## Hg4TeSe2S in I-42m
r2SCAN+rVV10 results
area fraction of {001} facets in the Wulff shape: 15 %

## TaReO6 in P4/n
r2SCAN+rVV10 results
cell volume per atom: 13.4 A^3/atom

## LiMgTiSbO6 in R3
DFT (r2SCAN) results
net spin moment: 0.00 Bohr magnetons per atom

## Zn2H2O in I-4m2
an optimally tuned hybrid (PBE-based) results
short-range HFX fraction αSR (tuned): 25.9 %
Wannier function spread (tuning orbital): 0.98 Å²

## ordered Mg0.5Cd0.5S in R32
DFT (r2SCAN) results
formation enthalpy: -1.13 eV per atom

## RbCd18Zn17Se35Cl in Pm
HSEsol results
mass per unit volume: 5.47 g/cm^3
energy relative to the most stable decomposition products: 43 meV/atom

## Cs2LuYSi2S8 in P21
hybrid DFT (HSE06) results
calculated bandgap energy: 3.99 eV

## Fe3Rh2Ga (1 1 0) in P4/mmm, slab: large
DFT (r2SCAN) results
r²SCAN ΔE_ads(O): -1.08 eV

## Ta3MoS8 in Pm
r2SCAN+rVV10 results
remark: the magnetic order is undecided
net spin moment: 0.07 Bohr magnetons per atom

## ordered Sc0.25Al0.75N in Pmn21, copper interstitial (Cu_{i})
r2SCAN, against HSE06's band edges results
donor ionization energy: 0.92 eV
acceptor ionization energy ΔEA from the valence band edge: 4.46 eV
trap depth of the deepest defect level, relative to the nearest band edge: 0.97 eV

## double perovskite Ba2InNbO6
hybrid DFT (HSE06) results
cell volume per atom: 14.2 A^3/atom

## WSeS in P-3m1
hybrid DFT (HSE06) results
calculated Eg^dir: 2.11 eV
calculated Eg (with SOC): 1.33 eV
experiment: WSeS (P3m1): optical gap = 1.84 eV (film, 1 layer, photoluminescence band centre); WSeS (alloy, P63/mmc): optical gap = 1.77 eV (1 layer, micro-photoluminescence peak)

## Sr3(BO3)2 in R-3c
hybrid DFT (HSE06) results
calculated Eg^dir: 6.32 eV
calculated Eg (with SOC): 6.29 eV

## MnCu2P2 in P-3m1
DFT (r2SCAN) results
maximum local magnetic moment: 3.76 μ_B
magnetization: 0.55 T
magnitude of the spin polarization at the Fermi level: 47 %
min(E_non-FM) − EFM: 81 meV per magnetic atom

## PbLu2S4 in Fd-3m
hybrid DFT (HSE06) results
calculated bandgap energy: 2.69 eV

## La2Cu2Ti3O10 in Cmce
hybrid DFT (HSE06) results
calculated Eg^dir: 1.80 eV
calculated Eg (with SOC): 1.79 eV
mass per unit volume: 5.53 g/cm^3
energy relative to the most stable decomposition products: 25 meV/atom

## elpasolite Cs2NaBiCl6
DD-RSH-CAM with spin-orbit coupling results
calculated bandgap energy: 5.30 eV
experiment: optical gap = 3.42 eV (UV-vis absorption)

## AlSiCN in P3m1
DFT (r2SCAN) results
formation enthalpy: -0.94 eV per atom

## ScCrO3 in Pnma
DFT (r2SCAN) results
calculated bandgap energy: 2.42 eV

## ScTe in P4/nmm
r2SCAN+rVV10 results
bulk modulus K: 60 GPa

## NiAlCr4Te8 in F-43m
DFT (r2SCAN) results
maximum local magnetic moment: 3.20 μ_B
magnetization: 0.36 T
magnitude of the spin polarization at the Fermi level: 80 %
min(E_non-FM) − EFM: 8 meV per magnetic atom

## Ni3Si2 in Pmma
DFT (r2SCAN) results
mass per unit volume: 6.69 g/cm^3
E_coh per atom: 5.11 eV per atom
total DOS at the Fermi energy: 0.487 per eV per atom
experiment: Ni3Si2 (Cmc21): density = 6.72 g/cm³ (X-ray)

## YCuO3 in Pnma
r2SCAN+U results
mass per unit volume: 5.89 g/cm^3
energy relative to the most stable decomposition products: 63 meV/atom

## IrCu3H in Imma
DFT (r2SCAN) results
formation enthalpy: 0.07 eV per atom

## Ge3Se5 in Pmmn
DFT (r2SCAN) results
bulk modulus K: 28 GPa

## Mn2Sc3AlO8 in P213, neutral oxygen vacancy (V_{O}), O-rich
r2SCAN+U results
ΔEf: 6.29 eV

## ordered W0.5Mo0.5S2 in Pnma
r2SCAN+rVV10 results
formation enthalpy: -0.96 eV per atom

## Mg7GeV15O31(OH) in P1
r2SCAN+U results
bulk modulus K: 156 GPa

## K2Pb2(SO4)3 in I213
DFT (r2SCAN) results
cell volume per atom: 16.1 A^3/atom

## NaY4GaS4 in I4/m
DFT (PBEsol) results
cell volume per atom: 21.6 A^3/atom

## SnO(SO4) in C2/c
hybrid DFT (HSE06) results
calculated bandgap energy: 4.94 eV

## Ga9Ge2SiBiAs5 (1 0 0) in C2
DFT (r2SCAN) results
surface energy γ: 0.54 J m⁻²